Calculated properties

## TiMoSe2S2 (P-6m2, hexagonal), superlattice, 2/2 stacking
LDA results
remark: doubtful: it includes the strain energy of another functional's geometry
heat of formation: -1.02 eV per atom

## PbSiCSn (Pmn21, orthorhombic)
PBEsol results
average DOS within approximately ±0.4 eV of the Fermi level: 0.353 states/eV per atom

## InSe, atomically thin sheet, bilayer, 180° twist, Se above a hollow site
LDA results
ionization energy: 5.82 eV

## diamond-cubic Ge
Tersoff (force field) results
Hill shear modulus: 58.05 GPa
Hill Young's modulus E_H: 138.7 GPa
elastic stiffness constant C11: 138.5 GPa
elastic stiffness constant C12: 44.42 GPa
elastic stiffness constant C44: 66.83 GPa
experiment: shear modulus 54.6 GPa, Young's modulus 131.6 GPa (isotropic aggregate from single-crystal elastic data), C11 129.2 GPa (single crystal, 293 K, ultrasonic), C12 48 GPa (cubic, single crystal, 298 K), C44 67 GPa (cubic, single crystal, 298 K, adiabatic)

## ZrSnHf2O8 (Cmmm), 2 + 2 superlattice
PBE results
volume per atom: 12.8 Å³/atom

## ZrIr2 (Fd-3m)
PBEsol results
volumetric mass density: 15.91 g/cc
mean nearest-neighbour (NN) spacing: 2.748 Å
lattice parameter a: 7.350 Å
mean Zr–neighbor distance (16 nearest neighbors): 3.081 Å
experiment: a = 7.359 Å (C15)

## TiNbMo2 (C2/m, monoclinic)
PBE results
volume per atom: 16.4 Å³/atom

## TaAsP (P2/m, monoclinic), superlattice, 1/1 stacking
PBE results
mean As–neighbor distance (6 nearest neighbors): 2.698 Å
mean P–neighbor distance (6 nearest neighbors): 2.674 Å

## Hf2Ti2CN (I-4m2, tetragonal), superlattice, 1/1 stacking
PBEsol results
heat of formation: -0.98 eV per atom

## Bi2FeRuO6 (R3, rhombohedral), superlattice, 1/1 stacking
PBEsol results
spin polarization near E_F: -3.70 %
maximum spin magnetic moment on a single atom: 3.598 μ_B

## LaCeCu2Sn2 (P-3m1, trigonal), superlattice, 1/1 stacking
PBEsol results
remark: doubtful: the average over energy may be far from the value at the Fermi level itself, and can even change the other way
average DOS within approximately ±0.4 eV of the Fermi level: 1.267 states/eV per atom
spin polarization near E_F: 48.06 %

## L10 PtFe
PW91 results
net spin moment: 1.68 μB/atom
experiment: net moment 1.7 μB/atom

## Al2SbAs (P-4m2, tetragonal), superlattice, 1/1 stacking
RPBE+D3(BJ) results
conduction-band effective mass: 0.12 m₀

## CsCaBr3 (P63/mmc, hexagonal)
BLYP results
theoretical E_gap: 4.21 eV

## MgCdO2 (Cm, monoclinic)
PBE results
volume per atom: 14.4 Å³/atom

## WO2, sheet, two layers, turned 180°, O over W
PBE results
ionization energy: 6.31 eV

## Cr3Si-type Nb3Sb
LDA results
average DOS within approximately ±0.4 eV of the Fermi level: 0.611 states/eV per atom

## MoTe2, atomically thin sheet, bilayer, 180° twist, Te above a hollow site
HSE06@PBE results
EA: 3.46 eV

## orthorhombic PtGe
PBE results
volume per atom: 16.8 Å³/atom
experiment: volume 16.14 Å³/atom (diffraction)

## SnPbSSe (P3m1, trigonal), superlattice, 4/4 stacking
PET-MAD-S 1.6 (machine-learned potential) results
volume per atom: 28.3 Å³/atom

## GeC, sheet, two layers, turned 180°, C over Ge
GFN1-xTB (tight binding) results
binding energy per unit area between the two layers: 0.163 J m-2

## HfTi (P-6m2, hexagonal), superlattice, 3/3 stacking
PBEsol results
ρ × λ parallel to the c axis: 20.52 10⁻¹⁶ Ω m²

## BSb, atomically thin sheet, bilayer, 0° twist, Sb atop Sb
rev-vdW-DF2 results
theoretical E_gap: 0.00 eV

## ScSbSeTe2, atomically thin sheet, 2L, parallel, top-layer Se over bottom-layer Te
PBE+D3(BJ) results
remark: doubtful
ionization energy: 5.62 eV